Simulation summary

When In4P2AsSb (P3m1) is calculated with PET-OMat-S (machine-learned potential), the average volume per atom is 29.7 Å³/atom. When LiNbO3-type ZnGeO3 (pressurized to 1.5 GPa) is calculated with HSE06 hybrid DFT, the average volume per atom is 9.4 Å³/atom. When Pd5PbAs (P4/mmm) (-2.4% biaxial strain in the (001) plane) is calculated with DFT-LDA, the average volume per atom is 15.7 Å³/atom. We ran DFT (PBE) on orthorhombic Pr4Ni4CuAs8 (Amm2) and found that its average volume per atom is 19.4 Å³/atom. When TiFePd2 (I4/mmm) is calculated with DFT-LDA, the average volume per atom is 13.4 Å³/atom. When orthorhombic Ag3In2 (Fddd) is calculated with r2SCAN meta-GGA, the average volume per atom is 20.1 Å³/atom. We ran r2SCAN meta-GGA on orthorhombic V2In (Cmcm) and found that its average volume per atom is 15.8 Å³/atom. When orthorhombic TaPt2Pd (Pmmn) is calculated with WC, the average volume per atom is 15.3 Å³/atom. When tetragonal K3O4F (I4/mmm) is calculated with r2SCAN meta-GGA, the average volume per atom is 17.2 Å³/atom. When orthorhombic PdAu4 (Immm) is calculated with EAM (force field), the average volume per atom is 16.5 Å³/atom. When Ge4SiC (P3m1) (at 5 GPa) is calculated with DFT (PBEsol), the average volume per atom is 17.4 Å³/atom. When cubic LiAu2 (Fd-3m) is calculated with DFT (PBEsol) (remark: doubtful), the average volume per atom is 18.8 Å³/atom. We ran DFT (PBEsol) on trigonal Eu2MnH6 (P-3m1) and found that its average volume per atom is 9.5 Å³/atom. When monoclinic C6H6N2O4S (Cc) (pressurized to 3 GPa) is calculated with rVV10, the average volume per atom is 9.0 Å³/atom. In experiments on C6H6N2O4S (Cc) at ambient pressure, the volume is 10.65 Å³/atom (291 K, diffraction). We ran SevenNet-l3i5 (machine-learned potential) on cubic Pb2SnTiO6 (Fm-3m) ((001) plane strained biaxially by +1.5%) and found that its average volume per atom is 13.5 Å³/atom. We ran optB88-vdW on monoclinic PdSe2 (P21/c) ((010) plane strained biaxially by -3%) and found that its average volume per atom is 21.4 Å³/atom. In the lab, unstrained PdSe2 (Pbca) shows a volume of 21.20 Å³/atom (diffraction). We ran r2SCAN+D3(BJ) on C6H11NO5 (P1) (at 2 GPa) and found that its average volume per atom is 7.3 Å³/atom. In experiments on C6H11NO5 (P1) at ambient pressure, the volume is 8.15 Å³/atom (150 K, diffraction). We ran DFT (PBEsol) on Ba4PI5 (Immm) and found that its average volume per atom is 44.0 Å³/atom. When triclinic C23H25NO4 (P-1) is calculated with rVV10 (remark: doubtful: the cell isn't fully relaxed), the average volume per atom is 9.2 Å³/atom. When C23H25NO4 (P-1) is measured, the volume is 9.66 Å³/atom (173 K, diffraction). When tetragonal CaPtPd2 (P4/mmm) is calculated with DFT (PBEsol), the average volume per atom is 16.5 Å³/atom. We ran PET-OMat-S (machine-learned potential) on W5Mo (C2/m) (+3.6% biaxial strain in the (100) plane) and found that its average volume per atom is 16.8 Å³/atom. When Cr3Si-type Nb3Pt ((110) plane strained biaxially by -2%) is calculated with DFT (PBEsol), the average volume per atom is 16.5 Å³/atom. Measurements on unstrained Nb3Pt (Pm-3n) find a volume of 17.16 Å³/atom (diffraction). We ran HSE06 hybrid DFT on rhombohedral ordered ZnSe0.5Te0.5 (R3m) (R3m-ordered, unlike-pair fraction 38%) and found that its average volume per atom is 26.0 Å³/atom. When CoNb6 (I4/mmm) is calculated with PET-MAD-S 1.6 (machine-learned potential), the average volume per atom is 16.9 Å³/atom. When monoclinic Ti2TaW6 (C2/m) is calculated with PET-OMat-S (machine-learned potential), the average volume per atom is 16.3 Å³/atom. When tetragonal La2Rh4NiAs3 (P-4m2) is calculated with DFT (PBEsol), the average volume per atom is 17.6 Å³/atom. When monoclinic In4HgTe3 (P2/c) is calculated with PET-MAD-S 1.6 (machine-learned potential), the average volume per atom is 29.9 Å³/atom. When LaInOSe2 (Aem2) is calculated with PBEsol+D3(BJ), the average volume per atom is 21.9 Å³/atom. We ran DFT (PBEsol) on monoclinic MgHgZn2TeSe3 (Cm) and found that its average volume per atom is 26.2 Å³/atom. We ran HSE06 hybrid DFT on Cs2K2CdAsP (R3m) and found that its average volume per atom is 42.8 Å³/atom. We ran LAK on Ti3MoAl2 (P4/mmm) and found that its average volume per atom is 16.6 Å³/atom. When trigonal Sc2CuInO5 (P3m1) is calculated with MS1, the average volume per atom is 12.9 Å³/atom.